C10H7Br5O (P-1): theory against experiment

Volume. In the lab it is 14.61 Å³/atom (293 K, diffraction). Calculations give 14.11 Å³/atom with r2SCAN+rVV10.